Calculated properties

At the r2SCAN level, lithium chromite (Fd-3m) shows a theoretical band gap of 2.93 eV.
At the r2SCAN level, Zr₂RhCu (Fm-3m) shows a theoretical band gap of 0.00 eV.
According to HSE06, TeSeO₄ (Ima2) has a theoretical band gap of 4.19 eV.
At the DD-r2SCANH with spin-orbit coupling level, KBiP₂O₇ (Cmcm) shows a theoretical band gap of 6.44 eV.
According to HSE06, BaBiF6 (C2) has a theoretical band gap of 2.31 eV.
At the HSE06 level, Li₂ZnGe (F-43m) shows a theoretical band gap of 0.36 eV.
According to r2SCAN, Sr₃OsO₆ (P2₁/c) has a theoretical band gap of 0.24 eV.
According to PBE, Cs₂MnS₂ (Ibam) has a theoretical band gap of 1.95 eV.
According to HSE06, LuHfNbO₆ (Pc) has a theoretical band gap of 5.00 eV.
At the r2SCAN+U level, Li₂MnF₄ (Aea2) shows a theoretical band gap of 4.18 eV.
According to r2SCAN, TaOCl2 (C2/m) has a theoretical band gap of 1.15 eV.
According to r2SCAN+rVV10, GdWO₃N (Cc) has a theoretical band gap of 2.84 eV.
At the r2SCAN+rVV10 level, PtTcCl₆ (C2/m) shows a theoretical band gap of 1.10 eV.
At the r2SCAN level, Li7Sn (Im-3m) shows a theoretical band gap of 0.00 eV.
According to PBE, Li₅Cu₂Al (P-4m2) (spin-paired calculation) has a theoretical band gap of 0.00 eV.
At the r2SCAN level, Ba2ZnPuO6 (Fm-3m) shows a theoretical band gap of 1.27 eV.
At the HSE06 level, Hg₃SeS₃ (P-1) shows a theoretical band gap of 2.08 eV.
According to HSE06, Cs₂PbCuCl₆ (I4/mmm) has a theoretical band gap of 0.46 eV.
At the PBE level, NbNiAl (F-43m) shows a theoretical band gap of 0.00 eV.
According to HSE06, NaAgAl₂Se₄ (I-4) has a theoretical band gap of 2.84 eV.
According to r2SCAN, UNi₂Al₃ (P6/mmm) has a theoretical band gap of 0.00 eV. In the lab, UNi2Al3 (P6/mmm) shows a band gap of 0 eV (a metal, no gap).
At the HSE06 level, Tl₂CdTe₂ (R-3m) shows a theoretical band gap of 0.00 eV.
At the r2SCAN level, CrWMoO₆ (P312) shows a theoretical band gap of 0.56 eV.
According to an optimally tuned hybrid, NaLi₄F₅ (I4/m) has a theoretical band gap of 14.21 eV.